Simulation summary

- YVO4 (yttrium orthovanadate) in I41/amd: r2SCAN meta-GGA V/N 13.3 A^3/atom; vs observed: volume 13.28 Å³/atom (diffraction)